Calculated properties

Ga$_{2}$AlPAs$_{2}$ [I$\bar{4}$m2] by r²SCAN => cell volume per atom 21.9 Å^3/atom
NaMg$_{2}$GaO$_{4}$ [I$\bar{4}$2m] by LDA (remark: doubtful: it includes the strain energy of another functional's geometry) => formation energy -2.45 eV/atom
HgInI [F$\bar{4}$3m] by GGA-PBEsol => lowest optical phonon frequency at Γ (imaginary shown as negative) 39.82 cm^-1, average high-frequency dielectric constant 9.268, directionally averaged long-wavelength refractive index 3.044, birefringence Δn (n$_{e}$ − n$_{o}$) 0.000
Pd$_{3}$Al$_{2}$ [I4/mmm] by GGA-PBEsol => lowest optical phonon frequency at Γ (imaginary shown as negative) 99.62 cm^-1, phonon-limited basal-plane resistivity at room temperature 6.295 uOhm cm, ρ$_{ph}$(300 K) along c 9.376 uOhm cm, electron-phonon coupling parameter 0.297, electronic mean free path at room temperature 15.48 nm
Al$_{2}$SSe$_{2}$ [Cm] by r²SCAN => electron effective mass 0.40 m0
SiC$_{2}$N$_{4}$ [Pn$\bar{3}$m] by vdW-DF3-opt2 (remark: without LO-TO splitting) => highest Γ-point phonon frequency 2437 cm^-1
LaGe$_{2}$Al$_{2}$ [I4/mmm] by vdW-DF3-opt2 => cell volume per atom 20.4 Å^3/atom; vs measured: LaGe2Al2 (P-3m1): volume 22.43 Å³/atom (diffraction)
Hf$_{2}$ZrVN$_{4}$ [Pmm2] by TM => formation energy -1.59 eV/atom
HgAlTeBr [P3m1] by GGA-PBEsol => bulk elastic modulus 13 GPa
WTeCl$_{4}$ [P$\bar{1}$] by DD-r²SCANH => calculated smallest valence-to-conduction band gap at the same k-point 1.821 eV
CaLa$_{2}$Cu [R$\bar{3}$m] by PET-OMat-S (machine-learned potential) => formation energy 0.06 eV/atom
LaPtSbO$_{6}$ [P312] by r²SCAN => a-axis lattice constant 5.273 Å, cell parameter along the c axis 5.214 Å, density 7.296 g/cm^3, ⟨d$_{NN}$⟩ 2.050 Å, min. O–1NN distance 1.998 Å, distance from oxygen to the furthest atom in its first coordination sphere 2.016 Å